r2SCAN meta-GGA run on RbNaSO4 in P31c finished: volume = 17.1 Å³ per atom
r2SCAN meta-GGA run on Gd6TeO12 in R-3 finished: volume = 14.2 Å³ per atom
r2SCAN meta-GGA run on Ba3Ca in P4/mmm finished: volume = 60.0 Å³ per atom
r2SCAN meta-GGA run on MnRhP2 in Pmc21 finished: volume = 13.4 Å³ per atom
r2SCAN meta-GGA run on LiCmSiO4 in P21/c finished: volume = 12.7 Å³ per atom
r2SCAN+rVV10 run on CsNaAg2I4 in I222 finished: volume = 40.0 Å³ per atom
r2SCAN+rVV10 run on RbAgSb2S4 in C2/c finished: volume = 27.8 Å³ per atom
r2SCAN+U run on MgTiF5 in C2/c finished: volume = 12.6 Å³ per atom
r2SCAN+rVV10 run on Ca2La4Sb3N2 in I4/mmm finished: volume = 28.4 Å³ per atom
r2SCAN meta-GGA run on Sr2Pd6Sb in C2/m finished: volume = 20.1 Å³ per atom
r2SCAN meta-GGA run on Zr4InN2 in Cmcm finished: volume = 16.6 Å³ per atom
r2SCAN+U+rVV10 run on RbCo2CrCl8 in R-3 finished: volume = 24.0 Å³ per atom
r2SCAN meta-GGA run on Zr5NiSb9 in P4/n finished: volume = 23.1 Å³ per atom
r2SCAN+rVV10 run on C8H10ClN3O in P-1 finished: volume = 9.8 Å³ per atom [observed: volume = 10.06 Å³/atom (150 K, diffraction)]
r2SCAN+rVV10 run on Sr2BiGeS5 in Cmc21 finished: volume = 24.6 Å³ per atom
r2SCAN+U+rVV10 run on Cu2CoCl5 in Cm finished: volume = 21.6 Å³ per atom